When Ba3Fe3O7 (space group P4/mmm, tetragonal) is calculated with r2SCAN+U, the average volume per atom is 14.8 Å3/atom.
When Na3GaGeO5 (space group Pna21) is calculated with r2SCANh, the average volume per atom is 13.0 Å3/atom.
We ran DFT (PBE) on TiMoS2 (space group P-3m1, trigonal) and found that its average volume per atom is 14.6 Å3/atom.
When bismuth indate (space group Pna21, orthorhombic) is calculated with DFT (r2SCAN), the average volume per atom is 14.2 Å3/atom. In experiments on it, the volume is 13.99 Å³/atom (diffraction).
When Al2CrO4 (space group Imma, orthorhombic) is calculated with DFT (r2SCAN), the average volume per atom is 9.7 Å3/atom.
We ran r2SCAN+rVV10 on TlAgHgO2 (space group C2/c, monoclinic) (spin-paired calculation) and found that its average volume per atom is 18.2 Å3/atom.
When Y2RuRhGa2 (space group Pmn21, orthorhombic) is calculated with DFT (PBE), the average volume per atom is 19.3 Å3/atom.
When TaNbNi4 (space group P4/mmm) is calculated with DFT (r2SCAN), the average volume per atom is 12.9 Å3/atom.
When K2Mn4SnTe3 (space group Amm2) is calculated with DFT (r2SCAN), the average volume per atom is 29.6 Å3/atom.
When VSiN2 (space group R-3m, rhombohedral) is calculated with DFT (r2SCAN), the average volume per atom is 8.4 Å3/atom.
When Ti4Nb13 (space group I4/m, tetragonal) is calculated with DFT (r2SCAN), the average volume per atom is 17.8 Å3/atom.
When Mg4CoO5 (space group I4/m, tetragonal) is calculated with r2SCAN+U, the average volume per atom is 9.4 Å3/atom.